crystal; space group; method; result; experiment
Sr3Mo4O13; I4/mmm; DFT (r2SCAN); "density 5.58 g/cm³; energy above competing phases 126 meV/atom; cohesive energy 5.78 eV/atom; states at Fermi level 0.17 per eV per atom"; -
CuBS2; P3m1; r2SCAN+rVV10; calculated band gap 0.20 eV; CuBS2 (I-42d): optical gap = 3.61 eV (at an unstated temperature, by diffuse reflectance, on a powder)
211 MAX phase AlTa2C; -; DFT (r2SCAN); bulk modulus 208 GPa; bulk modulus = 251 GPa (by compression in a diamond-anvil cell)
MoMgRa2O6; R-3m; r2SCAN+rVV10; volume 14.4 Å³/atom; -